Simulation summary

CaBi$_2$S$_2$O$_2$ in Cm by r2SCAN → density 5.464 g/cm³, mean distance to the nearest neighbour 2.332 Å, lattice constant a 12.47 Å, lattice constant b 3.739 Å, lattice constant c 7.698 Å, β of the conventional cell 110.2 °
Tl2Se in P-3m1 by HSE03 (remark: without LO-TO splitting) → top optical phonon 108 cm-1
Ti2ZnSn in P4/mmm by PET-MAD-S 1.6 (machine-learned potential) → volume 17 Å³/atom
W$_2$MoPt in Pmmm by PBEsol (remark: without LO-TO splitting) → top optical phonon 223 cm-1
Fe$_6$ZnSi in P4/mmm by PBEsol+SOC → net moment 1.4 μB/atom
La$_2$AsSe in P4/mmm by r2SCAN → lowest optical phonon at the zone centre (negative if imaginary) 77.39 cm⁻¹
In$_2$Ga$_4$AlN$_7$ in Imm2 by HISS → theoretical band gap 2.6 eV
tellurium(IV) oxide in Fdd2 by PBEsol (remark: doubtful: it relaxed to a cell whose proportions differ from the given one's by over 8%) → theoretical band gap 3.3 eV; vs experiment: TeO2 (P43212): band gap 3.69 eV (powder, 295 K, diffuse reflectance)
diiron carbide in I4/mcm by PET-OMat-S (machine-learned potential) → lowest optical phonon at the zone centre (negative if imaginary) -30.62 cm⁻¹
KNaCdS2 in P2/c by MACE-MPA-0 (machine-learned potential) → lowest optical phonon at the zone centre (negative if imaginary) -99.65 cm⁻¹
Nb$_2$AuC in P6$_3$/mmc by PBEsol → bulk modulus 214 GPa
As$_3$AlN$_4$ in R3m by r2SCAN → volume 16 Å³/atom
La4Zr4BiPb3 in I4mm by PBEsol → longitudinal speed of sound in a polycrystal 3.260 km/s, transverse speed of sound in a polycrystal 1.484 km/s, elastic Debye temperature 162.8 K
Zr2CO in R-3m, -1% uniaxial strain along [0001] by r2SCAN → phonon-limited resistivity at 300 K 17 μΩ cm
Al4As3Sb in Pmm2 by PET-OMAD-S+D3(BJ) (machine-learned potential) → elastic Debye temperature 335.9 K
PdAuAgSn$_2$ in P3m1 by HSE06 → energy of formation -0.2 eV/atom
CuAl3As2Se2 in P-4m2 by LDA → volume 22 Å³/atom
Ga2SbS4 in I4/m, +2.4% biaxial strain in the (001) plane by mBEEF → volume 27 Å³/atom
Pb$_5$Se$_3$Te$_2$ in Immm, at 4 GPa by HSE06 → theoretical band gap 0.5 eV
ScTi3Ag4 in I4mm by PBEsol → energy of formation -0.1 eV/atom
La$_5$NaS$_8$ in I$\bar{4}$ by r2SCAN → lowest optical phonon at the zone centre (negative if imaginary) 77.11 cm⁻¹, mean electronic relative permittivity 6.801, long-wavelength refractive index (mean over directions) 2.608, birefringence (extraordinary less ordinary index) 0.023
ZrSi$_2$C$_3$ in Imm2, -1.5% uniaxial strain along [010] by r2SCAN → lowest optical phonon at the zone centre (negative if imaginary) 174.0 cm⁻¹
grossite (CA2) by r2SCAN → mean electronic relative permittivity 2.680, long-wavelength refractive index (mean over directions) 1.637; vs experiment: refractive index 1.64 (single crystal, approximate, 0.4% Nd)
Zn$_6$GeO$_8$ in Fm$\bar{3}$m by LDA → volume 10 Å³/atom